At the SCAN level, Bi2LaO4I in P4/mmm shows a cell volume per atom of 20 Å³/atom. Experiment gives it a volume of 19.32 Å³/atom (diffraction).
According to PBEsol, ZnY2BaSe5 in I4/mcm has a reciprocal of the direction-averaged inverse hole effective mass of 0.518 m0, a Hill shear modulus of 28.67 GPa, a modulus of elasticity (Hill average) of 74.24 GPa, a second-order elastic constant C11 of 91.01 GPa and a second-order elastic constant C12 of 46.50 GPa.